Calculated properties

- Ta$_3$W$_2$ (I4/mmm): r2SCAN shear elastic modulus 65 GPa, Young modulus 178 GPa; vs lab value: Ta0.6W0.4 (alloy, Im-3m): Young's modulus 290 GPa (polycrystal, powder metallurgy, read from smoothed curve)
- γ-Fe$_2$WO$_6$, element: O, face: (0 1 0), u: Fe 1: r2SCAN+U with 1 eV on Fe energy to create one oxygen vacancy on a crystal facet 3.02 eV
- PdIn$_{24}$As$_7$Se$_{48}$ (P1): r2SCAN+rVV10 B$_0$ 28 GPa
- Mg$_7$Sn$_3$O$_2$ (Cmmm): r2SCAN density 4.34 g/cm³, ΔE vs. competing phases 242 meV/atom, cohesive energy per atom 3.20 eV atom⁻¹, N(E$_F$) 0.22 per eV per atom
- monoclinic SrNb$_2$O$_6$: DD-r2SCANH with spin-orbit coupling calculated band-gap energy 5.28 eV; vs lab value: band gap 4.18 eV (powder, UV-vis diffuse reflectance absorption edge)
- BiIn$_4$Se$_3$ (I4/mmm): r2SCAN+rVV10 formation energy per atom -0.43 eV atom⁻¹
- NaCa9Ti9TaSi10O50 (P1): r2SCAN+U density 3.72 g/cm³, ΔE vs. competing phases 1 meV/atom
- SrCuO$_2$ (Cmcm): a learned potential, on slabs that it relaxed and DFT didn't mean surface energy γ of the equilibrium morphology (slabs relaxed by ML force field, not by DFT) 0.89 J m-2, fractional contribution of the dominant facet family to the Wulff surface area, using MLFF-relaxed rather than DFT-relaxed slabs 48 %, equilibrium morphology flatness from MLFF-optimised slabs without DFT re-optimisation 1.001, elongation of the Wulff polyhedron based on surface slabs relaxed by a machine-learned force field instead of DFT 1.1, Wulff shape sphericity (MLIP-relaxed slabs, no DFT relaxation) 0.88
- Sc6S5 (C2/m): r2SCAN+rVV10 elongation of the Wulff polyhedron 1, flatness of the equilibrium crystal habit 1.001, percentage area of the main crystallographic form in the equilibrium habit 67 %, mean surface energy of the equilibrium morphology 0.88 J m-2, formation energy E$_f$ of 5 nm NPs -1.813 eV atom⁻¹, Wadell sphericity of the Wulff polyhedron 0.81
- Mg$_2$SnGeP$_4$ (I$\bar{4}$), Co dopant on a Ge site: the study of a defect (r2SCAN, against HSE06's band edges) formation energy of the defect with the Fermi level at mid-gap, under growth conditions that favour it 2.92 eV, E$_{form}$ (lowest-energy defect site, midgap E$_F$, growth conditions favouring the defect) 2.92 eV
- Cu$_3$Co$_9$O$_{16}$ (C222): r2SCAN (remark: the magnetic order is undecided) maximum on-site magnetic moment 2.33 Bohr magnetons, volume magnetization μ$_{0M}$ 0.00 T, abs(P(E$_F$)) 69 %, energetic preference for ferromagnetism over the lowest-lying alternative ordering -6 meV per magnetic atom
- Hf5C4O (C2/m), (001) surface: r2SCAN surface energy 1.95 J m-2